* LaAlF6 (Fm-3m): AM05 atomic volume 18.0 Å^3/atom
* TeS3 (R-3c, rhombohedral): PBEsol atomic volume 20.0 Å^3/atom
* NaMgSb (F-43m, cubic): MACE-MPA-0 (machine-learned potential) atomic volume 27.8 Å^3/atom; vs experiment: NaMgSb (P4/nmm): volume = 27.57 Å³/atom (diffraction)
* Zn3HgSe4 (Amm2, orthorhombic): r2SCAN atomic volume 25.6 Å^3/atom